First-principles data

PbI2 (space group C2/m) / r²SCAN+rVV10 / average volume per atom 40.4 Å3/atom [measured: PbI2 (R-3m): volume = 41.84 Å³/atom (diffraction)]